rutile GeO2 (P4_2/mnm), +0.75% strain applied along the [001] axis
functional: DFT (LDA)
strain energy per atom: 0.690 meV per atom
longitudinal stress in uniaxial tension (+) or compression (−): 3.226 GPa

AuGaTe2 (P4/nmm)
functional: DFT-PBE
mean density of states in a window of roughly ±0.2 eV centred on E_F: 0.416 states/eV per atom

Er4RhNi6P6 (Im-3m)
functional: DFT-PBE
lattice parameter a: 7.898 Å

In2AlN3 (Cmc21)
functional: DFT-PBEsol
CBM effective mass: 0.11 m0

InAl3O6 (R3)
functional: DFT-PBEsol
remark: without LO-TO splitting
top zone-centre optical mode: 702 cm⁻¹

MoSi7C8 (R3m), at 2 GPa
functional: r²SCAN+rVV10
mean density of states in a window of roughly ±0.4 eV centred on E_F: 0.131 states/eV per atom

WMoO6 (P2_1/m), P21/m ordering, 33% unlike pairs
functional: DFT-PBE
remark: doubtful: it includes the strain energy of another functional's geometry
enthalpy of formation: -2.0 eV/atom

Ga2AlN3 (Imm2)
functional: DFT-PBE
lattice parameter a: 3.182 Å
unit cell dimension b: 9.547 Å
lattice parameter c: 4.495 Å
ρ: 5.068 g/cm³
mean nearest-neighbor separation: 1.924 Å

cubic perovskite SrVO3, FM state
functional: DFT-r2SCAN
remark: doubtful
V/N: 11 Å³/atom
observed: SrVO3 (Pm-3m): volume = 11.32 Å³/atom (diffraction)

TiMoS3Se (P3m1)
functional: PBE+D3(BJ)
lattice parameter a: 3.255 Å
lattice parameter c: 11.95 Å
ρ: 4.830 g/cm³
mean nearest-neighbor separation: 2.431 Å

Ti3InN4 (Pm-3m)
functional: DFT-PBEsol
V/N: 10 Å³/atom

tetragonal PbTiO3 (P4mm), +2.4% uniaxial strain along [100]
functional: HSEsol
calculated E_g (direct): 3.773 eV

CdZnGa4O8 (F-43m)
functional: MACE-MPA-0+D3(BJ) (machine-learned potential)
isotropic shear modulus μ (Hill approximation): 60.28 GPa
modulus of elasticity (Hill average): 161.2 GPa
elastic stiffness coefficient c11: 210.5 GPa
elastic stiffness coefficient c12: 142.7 GPa
elastic stiffness coefficient c44: 88.54 GPa
Poisson's ratio (Hill): 0.337

GaAlN2 (P4/mmm)
functional: SCAN
remark: without LO-TO splitting
top zone-centre optical mode: 697 cm⁻¹

O3-NaScO2, +4.5% biaxial (0001) strain at constant perpendicular cell length
functional: DFT-PBEsol
mean nearest-neighbor separation: 2.262 Å
shortest Sc nearest-neighbour distance: 2.179 Å
longest Sc bond length in the first coordination shell: 2.179 Å

Ni2ZnP2O8 (Fddd)
functional: PBE+U
enthalpy of formation: -2.0 eV/atom

Ca3CrGaO6 (R-3c)
functional: PBE+U
enthalpy of formation: -2.8 eV/atom

SnGe3Se2Te2 (Pm)
functional: DFT (LDA)
calculated E_g (direct): 0.505 eV

CsCl-type PdMg (Pm-3m)
functional: DFT-PBEsol
mean density of states in a window of roughly ±0.2 eV centred on E_F: 0.427 states/eV per atom
avg. Fermi velocity v_F: 6.138 10⁵ m/s

InScAl2N4 (Pm)
functional: DFT-PBEsol
V/N: 12 Å³/atom

V2TaCrC4 (C2/m)
functional: revPBE
mean density of states in a window of roughly ±0.2 eV centred on E_F: 0.415 states/eV per atom
degree of spin polarisation around E_F: -12.81 %
maximum site-projected spin moment: 1.756 μ_B

CuPt-ordered Ga2PAs
functional: HSE06+D3(BJ)
calculated E_g (direct): 1.907 eV
observed: GaP0.5As0.5 (alloy, F-43m): smallest direct gap = 2.04 eV (polycrystal, 1e+17 carriers per cm³, 300 K, electroreflectance)

Ta2O5 (Pbam)
functional: DFT-PBEsol
calculated band gap: 2.9 eV
observed: Ta2O5 (phase not stated): band gap = 4.0 eV (n-type)

AlGaAs2 (P-4m2), -1.6% (001) biaxial strain
functional: HSE06@PBE
calculated band gap: 1.9 eV

KNaTiO3 (C2/c)
functional: GLLB-SC
calculated band gap: 6.1 eV

LaLuY2O6 (Pm), -2% strain applied along the [010] axis
functional: DFT-HSE06
calculated band gap: 5.4 eV

In3Ga4AlSe8 (P3m1), +2% strain applied along the [1-100] axis
functional: HSE06@PBE
calculated band gap: 1.1 eV

Al3P2As (P3m1), +2.4% biaxial (0001) strain at constant perpendicular cell length
functional: revPBE+D3(BJ)
hole effective mass m_h* harmonically averaged over directions: 0.314 m0
strain energy per atom: 15.17 meV per atom
average of the two in-plane principal stresses (tension taken as positive): 4.689 GPa

Si5GeN8 (Pm), +1.5% uniaxial strain along [100]
functional: HSE06@PBE
calculated E_g (direct): 5.752 eV

B2 TiFe, at 8 GPa
functional: EAM (force field)
V/N: 13 Å³/atom
observed: TiFe (Pm-3m) at ambient pressure: volume = 13.18 Å³/atom (diffraction)

Zn2SSe (P3m1)
functional: DFT-PBE
lattice parameter a: 3.948 Å
lattice parameter c: 6.484 Å
ρ: 4.587 g/cm³
mean nearest-neighbor separation: 2.392 Å
shortest S nearest-neighbour distance: 2.360 Å
longest S bond length in the first coordination shell: 2.395 Å

Ta2TiVC4 (Pmmm), -0.8% (010) biaxial strain
functional: DFT-PBEsol
V/N: 10 Å³/atom